Calculated properties

crystal, symmetry, system, functional, calculated energy band gap [eV], measured
Sn2Si3CGe4, Cm, "(010) surface, 7.8 Å film", r²SCAN+D3(BJ), 0.00, -
zinc-blende BP, "F4̄3m, no. 216", "(110) slab, 20.9 Å film", HSE06@PBE, 1.17, bulk BP (F-43m): band gap = 2.0 eV (300 K)
tetragonal ZnSe, "I4̄m2, no. 119", -, r²SCAN, 1.87, ZnSe (F-43m): band gap = 2.8 eV (bulk)
rhombohedral ordered PbTe₀.₅S₀.₅, "R3̄m, no. 166", "(112̄0) slab, 10.9 Å film", optB88-vdW, 0.21, -